Simulation summary

strontium zinc oxide SrZnO2 (R-3m), substitutional phosphorus on the oxygen site (P_O), 1 out of 14
functional: HSE06 hybrid DFT
calculated largest energy gap near the Fermi level: 1.391 eV
calculated energy gap between occupied and unoccupied states: 1.018 eV
cell spin magnetic moment: 1 Bohr magnetons
maximum site-projected spin moment: 0.345 Bohr magnetons
experiment: SrZnO2 (Pnma): band gap 3.95 eV (nanostructure, optical absorption edge)

potassium sodium magnesium phosphide KNaMg2P2 (P4mm)
functional: HSE06 hybrid DFT
calculated largest energy gap near the Fermi level: 2.196 eV
calculated energy gap between occupied and unoccupied states: 2.196 eV

chalcopyrite AgInSe2 (I-42d)
functional: SCAN+rVV10
calculated largest energy gap near the Fermi level: 0.248 eV
calculated energy gap between occupied and unoccupied states: 0.248 eV
experiment: band gap 1.2 eV (chalcopyrite, direct)

cadmium mercury zinc selenide Cd3HgZn2Se6 (Cm)
functional: revPBE0
calculated largest energy gap near the Fermi level: 2.221 eV
calculated energy gap between occupied and unoccupied states: 2.221 eV

CdGeTeO6 (P312), F substituting for O, 1 in 18
functional: HSE06 hybrid DFT
calculated largest energy gap near the Fermi level: 2.535 eV
calculated energy gap between occupied and unoccupied states: 0.000 eV

CsCaMnCl6 (C2), neutral Cs interstitial, 27-atom cell
functional: HSE06 hybrid DFT
calculated largest energy gap near the Fermi level: 2.096 eV
calculated energy gap between occupied and unoccupied states: 1.258 eV
cell spin magnetic moment: 13 Bohr magnetons
maximum site-projected spin moment: 4.621 Bohr magnetons

LiMnO5P (P-1)
functional: r²SCAN+rVV10
calculated largest energy gap near the Fermi level: 1.417 eV
calculated energy gap between occupied and unoccupied states: 1.417 eV

Mo2S5Se3W2 (Cm)
functional: r²SCAN+rVV10
calculated largest energy gap near the Fermi level: 0.948 eV
calculated energy gap between occupied and unoccupied states: 0.948 eV

cadmium mercury telluride Cd2HgTe3 (P3m1), substitutional magnesium on the cadmium site (Mg_Cd) (site 4 of 4), 1 out of 12
functional: HSE06 hybrid DFT
calculated largest energy gap near the Fermi level: 0.813 eV
calculated energy gap between occupied and unoccupied states: 0.813 eV

F3MoNa3O3 (R3)
functional: r²SCAN+rVV10
calculated largest energy gap near the Fermi level: 4.434 eV
calculated energy gap between occupied and unoccupied states: 4.434 eV

2H delafossite AgAlO2, substitutional tellurium on the aluminum site (Te_Al), 1 out of 8
functional: HLE16
calculated largest energy gap near the Fermi level: 1.003 eV
calculated energy gap between occupied and unoccupied states: 0.000 eV
experiment: undoped AgAlO2 (Pna21): band gap 2.95 eV (powder)

CaHCl2 (P-1), Te substituting for Cl (site 1 of 2), 1 in 20
functional: ωB97X
remark: doubtful
calculated largest energy gap near the Fermi level: 6.114 eV